| Crystal | Space group | Case | Functional | Remark | Result | experimental value |
|---|---|---|---|---|---|---|
| Pd5Ag3 | Cmmm | uniaxial [010] strain of -0.8% | LDA (VWN) | - | theoretical bandgap 0.00 eV | - |
| RuNiGaAl | Pmmm | - | BEEF-vdW | - | near-Fermi-level density of states (DOS, window half-width ≈ 0.2 eV) 0.333 states/eV per atom; average electron speed at the Fermi level 5.007 10⁵ m/s; direction-averaged Drude plasma frequency 4.696 eV; bulk resistivity × MFP, directional mean 15.24 10⁻¹⁶ Ω m² | - |
| Y3Bi5O4 | C2 | - | optB86b-vdW | doubtful: it includes the strain energy of another functional's geometry | E_form -1.62 eV atom⁻¹ | - |
| ordered Cd0.25Zn0.75Se | P3m1 | - | r2SCAN+D3(BJ) | - | mean atomic volume 23.8 Å³ per atom | - |
| ZrIr7 | Fm-3m | - | r²SCAN | - | λ 0.434; electronic MFP λe (T = 300 K) 7.954 nm | - |
| ordered HgS0.75Se0.25 | I4/mmm | - | r2SCAN+SOC | - | near-Fermi-level density of states (DOS, window half-width ≈ 0.2 eV) 0.434 states/eV per atom | - |
| zincblende BP | - | - | GFN1-xTB (tight binding) | - | mean atomic volume 12.0 Å³ per atom | volume 11.77 Å³/atom (diffraction) |
| alpha-Ti | - | - | r2SCAN+rVV10 | - | mean atomic volume 17.2 Å³ per atom | volume 17.66 Å³/atom (diffraction) |
| MoRuIrO6 | P3m1 | -0.5% equibiaxial strain in (0001) | DFT-LDA | - | near-Fermi-level density of states (DOS, window half-width ≈ 0.2 eV) 0.343 states/eV per atom; spin polarization near the Fermi level -18.66 %; largest atomic spin magnetic moment 1.479 μB | - |
| Sn4S6SeTe | R3m | - | rev-vdW-DF2 | doubtful: it includes the strain energy of another functional's geometry | E_form -0.44 eV atom⁻¹ | - |
| TiGaSi | Cmcm | ε_biax = +2.4% in the (001) plane, all other strains zero | GGA-PBEsol | - | min. optical phonon freq. at Γ (imag. as negative) 96.85 cm-1 | - |
| Sc2NiGa3 | P3m1 | - | MACE-MPA-0 (machine-learned potential) | without LO-TO splitting | highest-frequency Γ mode without LO–TO splitting 248 cm-1 | - |
| RuCuAl2 | Cm | - | GGA-PBEsol | - | near-Fermi-level density of states (DOS, window half-width ≈ 0.2 eV) 0.184 states/eV per atom; average electron speed at the Fermi level 6.464 10⁵ m/s; arithmetic mean of the Voigt and Reuss shear moduli 57.31 GPa; VRH Young's modulus 153.7 GPa; direction-averaged Drude plasma frequency 4.013 eV; bulk resistivity × MFP, directional mean 20.99 10⁻¹⁶ Ω m² | - |
| In2AlAs3 | Imm2 | - | vdW-DF3-opt2 | - | mean atomic volume 26.8 Å³ per atom | - |
| BaSrAuP | F-43m | - | HSE | - | theoretical bandgap 0.98 eV | - |
| Sr2OPo | P4/nmm | - | r²SCAN | without LO-TO splitting | highest-frequency Γ mode without LO–TO splitting 383 cm-1 | - |